{"formula": "Mo3Al", "sg": "Immm", "xc": "GGA-PBEsol", "lattice constant a [Å]": 3.151, "unit-cell parameter b [Å]": 4.378, "lattice constant c [Å]": 8.761, "density [g/cm^3]": 8.653, "avg. NN distance r_NN [Å]": 2.641, "minimum atomic pair distance r_min [Å]": 2.622, "experiment": "Mo3Al (Pm-3n): density 8.2 g/cm³"}
{"formula": "Cd1 O3 Zn2", "sg": "Cmc2_1, orthorhombic", "xc": "r²SCAN", "lattice constant a [Å]": 3.326, "unit-cell parameter b [Å]": 17.74, "lattice constant c [Å]": 5.341}
{"formula": "NiAs-type SnCu", "xc": "r²SCAN", "lattice constant a [Å]": 4.143, "lattice constant c [Å]": 5.004, "density [g/cm^3]": 8.135, "avg. NN distance r_NN [Å]": 2.601, "minimum atomic pair distance r_min [Å]": 2.502, "experiment": "a = 4.198, c = 5.096 Å (NiAs type, 298 K)"}
{"formula": "MoN (molybdenum mononitride)", "sg": "P6_3/mmc, hexagonal", "case": "Mn-on-Mo substitution (MnMo) (site 2 of 2), 1 in 16", "xc": "GGA-PBE", "lattice constant a [Å]": 2.858, "lattice constant c [Å]": 11.38, "average of the 6 shortest interatomic distances from the doping site [Å]": 2.224, "change in average atomic volume [%]": -0.444}
{"formula": "Pb1 S2 Sn1", "sg": "P4/mmm, tetragonal", "case": "Ga-on-Pb substitution (GaPb), 1 in 8", "xc": "r²SCAN", "lattice constant a [Å]": 4.145, "lattice constant c [Å]": 5.853, "average of the 6 shortest interatomic distances from the doping site [Å]": 2.876, "change in average atomic volume [%]": -2.102}
{"formula": "ordered GaTe0.5Se0.5", "sg": "P-3m1, trigonal", "xc": "PBE+D3(BJ)", "lattice constant a [Å]": 3.929, "lattice constant c [Å]": 16.23, "density [g/cm^3]": 5.297, "avg. NN distance r_NN [Å]": 2.511, "average interlayer spacing [Å]": 8.114}
{"formula": "CuPt-ordered Ga2AsSb", "sg": "R3m", "case": "P substituting for As, 1 in 7", "xc": "GGA-PBEsol", "lattice constant a [Å]": 4.156, "lattice constant c [Å]": 20.39, "average of the 4 shortest interatomic distances from the doping site [Å]": 2.423, "change in average atomic volume [%]": -0.883}
{"formula": "Ni1 Ti2", "sg": "Fm-3m, cubic", "xc": "GGA-PBE", "lattice constant a [Å]": 5.844, "density [g/cm^3]": 5.140, "avg. NN distance r_NN [Å]": 2.530, "minimum atomic pair distance r_min [Å]": 2.530}
{"formula": "AlB2-type MgB2", "sg": "P6/mmm", "xc": "DFT-LDA", "lattice constant a [Å]": 3.039, "lattice constant c [Å]": 3.463, "density [g/cm^3]": 2.753, "avg. NN distance r_NN [Å]": 1.991, "minimum atomic pair distance r_min [Å]": 1.755, "experiment": "a = 3.086, c = 3.521 Å (hexagonal, P6/mmm, powder, 300 K, diffraction), density 2.57 g/cm³ (hexagonal, 298 K)"}
{"formula": "ordered Ge0.7Si0.3", "sg": "R3m, rhombohedral", "xc": "GGA-PBE", "lattice constant a [Å]": 4.012, "lattice constant c [Å]": 49.09}
{"formula": "In2AlN3", "sg": "P3m1", "case": "S substituting for N (site 1 of 6), 1 in 18", "xc": "GGA-PBE", "lattice constant a [Å]": 3.462, "lattice constant c [Å]": 17.02, "average of the 4 shortest interatomic distances from the doping site [Å]": 2.478, "change in average atomic volume [%]": 3.689}
{"formula": "rutile-type chromium dioxide", "xc": "GGA-PBEsol", "lattice constant a [Å]": 4.394, "lattice constant c [Å]": 2.890, "density [g/cm^3]": 4.998, "avg. NN distance r_NN [Å]": 1.884, "minimum atomic pair distance r_min [Å]": 1.884, "experiment": "a = 4.422, c = 2.918 Å (rutile, single crystal, 298 K, X-ray diffraction), density 4.89 g/cm³ (tetragonal, 298 K)"}